Simulation summary

We ran rSCAN on Cu in Fm-3m and found that its volume per atom is 11.5 Å³/atom. As measured, it has a volume of 11.81 Å³/atom (diffraction).

We ran r2SCAN+rVV10 on Al3B4N7 in Cm (at 6 GPa) and found that its volume per atom is 9.6 Å³/atom.

We ran PBEsol on CsCl-type ScRu ((111)-plane biaxial strain: +1%) and found that its volume per atom is 16.1 Å³/atom. When unstrained ScRu (Pm-3m) is measured, the volume is 16.43 Å³/atom (diffraction).

When Zr₂InS₃ in #164 is calculated with PET-OMAD-S (machine-learned potential), the volume per atom is 20.3 Å³/atom.

When ordered Sn₀.₂₅Si₀.₇₅O₂ in #5 (pressurized to 5 GPa) is calculated with SevenNet-0+D3(BJ) (machine-learned potential), the volume per atom is 12.3 Å³/atom.

When V3GeN in Cmcm is calculated with r2SCAN, the volume per atom is 11.7 Å³/atom.

When chalcopyrite lithium gallium telluride is calculated with PET-MAD-S 1.6 (machine-learned potential), the volume per atom is 29.9 Å³/atom.

When GeZrO4 in P21/m (+1% uniaxial strain along [010]) is calculated with SevenNet-l3i5 (machine-learned potential), the volume per atom is 12.1 Å³/atom. Experimentally, unstrained GeZrO4 (I41/a) has a volume of 10.41 Å³/atom (diffraction).

We ran SevenNet-0 (machine-learned potential) on Pb₂BiTaO₆ in #87 and found that its volume per atom is 15.5 Å³/atom.

When Sc2InGaO6 in R3 (-3% uniaxial strain along [0001]) is calculated with SevenNet-0 (machine-learned potential), the volume per atom is 11.6 Å³/atom.

When Al4Se3S in P3m1 is calculated with PBE+D3, the volume per atom is 24.3 Å³/atom.

We ran PET-OMAD-S (machine-learned potential) on Al₃B₅C in #38 ((001)-plane biaxial strain: +1.5%) and found that its volume per atom is 8.7 Å³/atom.

We ran r2SCAN on half-Heusler MgCuBi ((110)-plane biaxial strain: +2.25%) and found that its volume per atom is 22.1 Å³/atom.

We ran PET-MAD-S 1.6 (machine-learned potential) on YScAl₂N₄ in #65 and found that its volume per atom is 11.0 Å³/atom.

We ran PBEsol on KHgH2S2 in P-4m2 (at 8 GPa) and found that its volume per atom is 15.5 Å³/atom.

We ran PET-MAD-S 1.6 (machine-learned potential) on fluorite cadmium fluoride in #225 and found that its volume per atom is 13.0 Å³/atom. When it is measured, the volume is 13.03 Å³/atom (diffraction).

We ran PBE+U on Cu4CrF7 in R3m and found that its volume per atom is 14.9 Å³/atom.

We ran PET-OMat-S (machine-learned potential) on manganese aluminum in #221 (remark: not the ground state) and found that its volume per atom is 12.7 Å³/atom.

We ran LDA on RbVCl3 in P63/mmc and found that its volume per atom is 22.3 Å³/atom. In experiments on it, the volume is 25.77 Å³/atom (diffraction).

We ran r2SCAN on HfSiN₂O in #9 and found that its volume per atom is 15.1 Å³/atom.

When Y₃GaN₄ in #156 (pressurized to 4 GPa) is calculated with LDA (remark: doubtful: it relaxed to a cell whose proportions differ from the given one's by over 8%), the volume per atom is 14.7 Å³/atom.

When CoAgSn2 in Pmn21 is calculated with r2SCAN, the volume per atom is 19.6 Å³/atom.

We ran PBEsol on InBNAs in P3m1 and found that its volume per atom is 15.0 Å³/atom.

We ran PBE+D3 on zinc indium sulfide in #82 and found that its volume per atom is 23.8 Å³/atom. When ZnIn2S4 (R3m) is measured, the volume is 22.90 Å³/atom (diffraction).